DFT results

Boltzmann equation in r²SCAN, with Ge's mass set to 28 run on Na2ZnGeO4 (space group Pc), temperature: 300, mass of: Ge, mass: 28.0 finished: directionally averaged κL at room temperature from the r2SCAN phonon BTE with one element's mass altered = 6.44 W m-1 K-1, phonon thermal conductivity κph in the highest-κ direction at room temperature, from the Boltzmann equation with r2SCAN and a modified mass for one element = 7.63 W m-1 K-1, κ_lat along the lowest-conductivity axis (T = 300 K, BTE, r²SCAN, mass of one atomic species changed) = 4.96 W m-1 K-1, r2SCAN-BTE phonon thermal conductivity anisotropy factor (highest/lowest direction) at room temperature after changing the atomic mass of one element = 1.54, direction-averaged κL at room temperature without isotope scattering (r2SCAN phonon BTE, modified atomic mass for one element) = 6.49 W m-1 K-1, mean fractional linewidth ⟨Γ/ω⟩ at room temperature from the phonon BTE (r2SCAN, one element assigned a different mass) = 2.39 %
r2SCAN run on Mo4Ru (space group R-3m), (12-35) surface finished: vacuum work function = 4.2 eV
r2SCAN run on dysprosium(III) chloride (space group C2/m) (remark: 4f moments left out) finished: magnetization M = 0.0 μB per atom
r2SCAN run on Zr2Se (space group Pnnm) finished: redness minus yellowness (a* − b*) = -3.1
r²SCAN+U run on VFeCa30O32 (space group P4/mmm) finished: average volume per atom = 14 Å^3/atom
r²SCAN+DMFT at 600 K with no U on the anions, paramagnetic, from the conductivity under 0.5 eV run on titanium mononitride, double counting: following, bands: r2scan, kelvin: 600, wavelength: 5000 finished: DMFT plasma frequency from the optical conductivity below 0.5 eV = 7.24 eV
r2SCAN run on KLiZn3O4 (space group Cm) finished: crystallographic density Dx = 4.61 g/cc, decomposition energy (negative if stable) = -6 meV per atom, cohesive energy per atom = 3.71 eV/atom
Boltzmann equation in the hybrid HSE06 run on ferrous oxide (space group C2/c), temperature: 300, grain: 1 (remark: without scattering by spins) finished: orientationally averaged κph at room temperature from the BTE with HSE06 force constants = 8.15 W m-1 K-1, phonon thermal conductivity κph in the direction where it is lowest, from the Boltzmann equation with HSE06 at room temperature = 6.10 W m-1 K-1, max-to-min anisotropy ratio of the phonon thermal conductivity at room temperature from HSE06 BTE calculations = 1.54, mean LTC in 1 nm grains at room temperature from Boltzmann transport calculations with the HSE06 hybrid functional = 1.53 W m-1 K-1 [experiment: FeO (Fm-3m): thermal conductivity = 2.3 W/(m K) (polycrystal, 298 K, laser flash)]